| Compound | Symmetry | System | Functional | Remark | ΔHf [eV atom⁻¹] | lab value |
|---|---|---|---|---|---|---|
| CuAu I | - | - | LDA | doubtful: it includes the strain energy of another functional's geometry | -0.02 | formation enthalpy -18 kJ/mol (at 320 K, by liquid tin solution calorimetry) |
| W4Te3S5 | - | isolated sheet | r²SCAN | doubtful: it includes the strain energy of another functional's geometry | -0.55 | - |
| rock-salt SrO | Fm-3m | - | PBE | - | -2.70 | formation enthalpy -3.068 eV/atom (NaCl type, 298 K) |
| Zr2SrBaO6 | #38 | - | rev-vdW-DF2 | doubtful: it includes the strain energy of another functional's geometry | -3.52 | - |
| Si2GeS6 | C2 | - | PET-OMAD-S+D3(BJ) (machine-learned potential) | - | -0.58 | - |
| SnHfSe4 | #10 | - | PBE+D3(BJ) | - | -0.80 | - |
| TiWTe2Se2 | - | isolated sheet | MACE-MPA-0 (machine-learned potential) | - | -0.58 | - |
| GaAl2As3 | Immm | - | LDA | - | -0.20 | - |